Calculated properties

[TM] Ta4VMo (Amm2): density of states within about 0.2 eV of the Fermi level = 1.239 states/eV per atom
[WC] MgHg₂ZnTe₄ (R3m, No. 160): formation energy = -0.33 eV per atom
[MACE-MPA-0 (machine-learned potential)] BaBi₂ (P2₁/m, No. 11): bulk modulus = 31 GPa
[BEEF-vdW] Ni₂PtCu₄Al₃ (P3m1, No. 156): density of states within about 0.2 eV of the Fermi level = 0.423 states/eV per atom
[WC] Ga₄N₂PSb (Amm2, No. 38): volume = 17.5 Å³ per atom
[r²SCAN] anti-CdI2-type Ta₂C: volume = 13.8 Å³ per atom [expt.: volume 13.77 Å³/atom (293 K, diffraction)]
[GW (G₀W₀@PBE)] argutite (GeO₂), +0.5% uniaxial strain along [100]: theoretical smallest direct gap = 3.615 eV [expt.: unstrained GeO2 (rutile, P42/mnm): band gap 4.68 eV]
[rev-vdW-DF2] BaNiPdP₄ (I4̄m2, No. 119) (remark: doubtful: it includes the strain energy of another functional's geometry): formation energy = -0.68 eV per atom